Simulation summary

AlMg3P3 in P2/m, no. 10 / DFT (r2SCAN) / volume: 21.6 Å³/atom
α-ZrSi in Pnma / DFT (r2SCAN) / volume: 17.7 Å³/atom [measured: volume 17.41 Å³/atom (diffraction)]
Zn3IrNi2Dy3 in P-62m, no. 189 / DFT (r2SCAN) / volume: 18.0 Å³/atom
Tb3Th3Al12H in P3m1, no spin / DFT (r2SCAN) / volume: 20.9 Å³/atom
PtSrP in P21/c, no. 14 / DFT (r2SCAN) / volume: 23.2 Å³/atom
NiCoSi in Pnma, no. 62 / DFT (r2SCAN) / volume: 10.6 Å³/atom
RuLaSi in P4/nmm, no. 129 / DFT (r2SCAN) / volume: 21.6 Å³/atom [measured: volume 20.92 Å³/atom (diffraction)]
TiMgF6 in R-3, no. 148 / DFT (r2SCAN) / volume: 13.2 Å³/atom
Li3SbO3 in R-3, no. 148 / DFT (r2SCAN) / volume: 14.2 Å³/atom
CoDySi3 in P-6m2, no. 187 / DFT (r2SCAN) / volume: 15.7 Å³/atom
UYSi in P4/nmm, no. 129 / DFT (r2SCAN) / volume: 22.5 Å³/atom
AcAsO3 in P21/m / DFT (r2SCAN) / volume: 15.3 Å³/atom